Ga2Ag2Se3Po (C2) by DD-RSH-CAM -> computed widest band gap in the vicinity of the Fermi level 1.194 eV, computed electronic gap between occupied and empty levels 1.194 eV
OsSr2O6 (P-3) by HSE06 -> computed widest band gap in the vicinity of the Fermi level 1.861 eV, computed electronic gap between occupied and empty levels 1.861 eV
HgNa2Se2 (I4/mmm), Pb_Na center, 1 in every 10 substituted by PBEsol -> computed widest band gap in the vicinity of the Fermi level 0.732 eV, computed electronic gap between occupied and empty levels 0.000 eV
Al3Sc2Y3O12 (Ia-3d), neutral Sc_Al center, calculated in a cell of 80 atoms by HSE06 -> computed widest band gap in the vicinity of the Fermi level 6.279 eV, computed electronic gap between occupied and empty levels 6.279 eV [experiment: undoped Al3Sc2Y3O12 (garnet, Ia-3d): band gap 6.0 eV (298 K)]
HgBaSe2 (Pmc21), S_Se center (site 4 of 4), 1 in every 16 substituted by DD-r2SCANH -> computed widest band gap in the vicinity of the Fermi level 1.865 eV, computed electronic gap between occupied and empty levels 1.865 eV [experiment: undoped HgBaSe2 (Pmc21): band gap 1.56 eV (optical diffuse reflectance spectroscopy)]
FeNaFr2Cl6 (Fm-3m) by HSE06 -> computed widest band gap in the vicinity of the Fermi level 2.985 eV, computed electronic gap between occupied and empty levels 2.985 eV, max. atomic spin moment ms 4.122 μ_B
palmierite-type V2Sr3O8, Al_V center, 25% Al doping by DD-r2SCANH (remark: doubtful: the cell's symmetry or starting geometry may have kept it from a lower structure) -> computed widest band gap in the vicinity of the Fermi level 3.423 eV, computed electronic gap between occupied and empty levels 1.803 eV, max. atomic spin moment ms 0.527 μ_B [experiment: undoped V2Sr3O8 (rhombohedral, R-3m): optical gap 3.85 eV (fundamental absorption boundary, optical absorption)]
SnSi3C2Ge2 (C2), Ga_Si center (site 1 of 2), 1 in every 18 substituted by HSE06 -> computed widest band gap in the vicinity of the Fermi level 0.688 eV, computed electronic gap between occupied and empty levels 0.000 eV
Sr2H3B5O11 (C2) by r2SCAN+rVV10 -> computed widest band gap in the vicinity of the Fermi level 6.140 eV, computed electronic gap between occupied and empty levels 6.140 eV
Rb2GeCl4Br2 (I4/mmm), neutral Cl vacancy, 36-atom cell by GAM (remark: doubtful: the moment doesn't fit the electron count, so bands are partly filled on this k-mesh) -> computed widest band gap in the vicinity of the Fermi level 1.746 eV, computed electronic gap between occupied and empty levels 0.000 eV
Zn2Hg2MgTe5 (I-4m2), Al_Mg center, 1 in every 5 substituted by HSE06 -> computed widest band gap in the vicinity of the Fermi level 0.971 eV, computed electronic gap between occupied and empty levels 0.000 eV
Ga5In3P2As6 (P1), Si_In center (site 3 of 3), 1 in every 6 substituted by HSE06 -> computed widest band gap in the vicinity of the Fermi level 0.876 eV, computed electronic gap between occupied and empty levels 0.000 eV
KMnCl3 (P-1), neutral Cl vacancy (site 3 of 3), 30-atom cell by HISS -> computed widest band gap in the vicinity of the Fermi level 3.579 eV, computed electronic gap between occupied and empty levels 1.329 eV, cell spin magnetic moment 1 μ_B, max. atomic spin moment ms 4.494 μ_B
ZnSnSe2 (Pmmn), neutral Sn_Zn center, calculated in a cell of 32 atoms by HSE06 -> computed widest band gap in the vicinity of the Fermi level 0.673 eV, computed electronic gap between occupied and empty levels 0.673 eV
Mo3WS4Se4 (Pmm2), Bi_Se center (next to 3 Mo), 1 in every 8 substituted by TPSSh -> computed widest band gap in the vicinity of the Fermi level 0.701 eV, computed electronic gap between occupied and empty levels 0.000 eV, cell spin magnetic moment 1 μ_B, max. atomic spin moment ms 0.168 μ_B
GaIn3S3Se3 (R3), neutral V_S center, calculated in a cell of 40 atoms by r2SCANh -> computed widest band gap in the vicinity of the Fermi level 0.943 eV, computed electronic gap between occupied and empty levels 0.943 eV
WMnCa2N4 (Pmn21) by r2SCAN -> computed widest band gap in the vicinity of the Fermi level 1.515 eV, computed electronic gap between occupied and empty levels 1.515 eV
RuLa2CaO6 (P21/c), neutral Ca_Ru center, calculated in a cell of 40 atoms by HSE06 (remark: doubtful) -> computed widest band gap in the vicinity of the Fermi level 1.366 eV
InZnMoF6 (P312), neutral Mo_i center, calculated in a cell of 27 atoms by HSE06 (remark: doubtful: the run may have ended in a false, metastable or unconverged electronic or spin state) -> computed widest band gap in the vicinity of the Fermi level 2.217 eV, computed electronic gap between occupied and empty levels 2.217 eV, cell spin magnetic moment 11 μ_B, max. atomic spin moment ms 2.613 μ_B
YAcRb2Se4 (P2/m), As_Se center (next to 2 Ac, 3 Rb and 1 Y), 1 in every 16 substituted by HSE06 -> computed widest band gap in the vicinity of the Fermi level 1.415 eV, computed electronic gap between occupied and empty levels 1.067 eV, cell spin magnetic moment 1 μ_B, max. atomic spin moment ms 0.341 μ_B
Tl3AsS3 (R3m), +1.6% biaxial strain in the (0001) plane by PBE0@PBE -> computed widest band gap in the vicinity of the Fermi level 1.979 eV, computed electronic gap between occupied and empty levels 1.979 eV
Zn4Mg3O7 (Imm2), neutral V_Zn center (site 1 of 2), calculated in a cell of 28 atoms by HSE06 -> computed widest band gap in the vicinity of the Fermi level 1.887 eV, computed electronic gap between occupied and empty levels 0.249 eV, cell spin magnetic moment 2 μ_B, max. atomic spin moment ms 0.445 μ_B
Mg2SiO4 (Cmc21), Se_Mg center (6-fold site), 1 in every 20 substituted by optPBE-vdW -> computed widest band gap in the vicinity of the Fermi level 2.403 eV, computed electronic gap between occupied and empty levels 2.403 eV [experiment: undoped Mg2SiO4 (forsterite, Pnma): band gap 7.8 eV]
Al2GaInN4 (I-4), As_Al center (site 1 of 2), 1 in every 8 substituted by HSE06@PBE -> computed widest band gap in the vicinity of the Fermi level 1.355 eV, computed electronic gap between occupied and empty levels 1.121 eV
Nb2TiMgO8 (C2) by DD-r2SCANH -> computed widest band gap in the vicinity of the Fermi level 4.560 eV, computed electronic gap between occupied and empty levels 4.560 eV
Zn3Cd3Se2Te4 (Pm) by HSE06 -> computed widest band gap in the vicinity of the Fermi level 1.608 eV, computed electronic gap between occupied and empty levels 1.608 eV
rutile GeO2 (P42/mnm), Au substituting for Ge, 1 in 16 by LAK -> computed widest band gap in the vicinity of the Fermi level 1.045 eV, computed electronic gap between occupied and empty levels 1.045 eV [experiment: undoped GeO2 (rutile, P42/mnm): optical gap 5.35 eV (direct-allowed transition)]
pyrite-type GeN2, F_N center, 12.5% F doping by HSE06 -> computed widest band gap in the vicinity of the Fermi level 3.283 eV, computed electronic gap between occupied and empty levels 3.283 eV
NiPt2Ti3Si3 (P3m1), Co_Pt center (site 1 of 2), 1 in every 8 substituted by HSE06 -> computed widest band gap in the vicinity of the Fermi level 1.226 eV, computed electronic gap between occupied and empty levels 0.000 eV
Cu2CrS4, neutral Cr vacancy in a sheet, 28-atom cell by PBEsol -> computed widest band gap in the vicinity of the Fermi level 0.242 eV, computed electronic gap between occupied and empty levels 0.098 eV
CoP2O7 (C2) by r2SCAN -> computed widest band gap in the vicinity of the Fermi level 0.221 eV, computed electronic gap between occupied and empty levels 0.221 eV
Zn4SSe3 (P3m1), neutral Cu_i center, calculated in a cell of 32 atoms by r2SCAN (remark: doubtful: the moment doesn't fit the electron count, so bands are partly filled on this k-mesh) -> computed widest band gap in the vicinity of the Fermi level 1.173 eV, computed electronic gap between occupied and empty levels 0.000 eV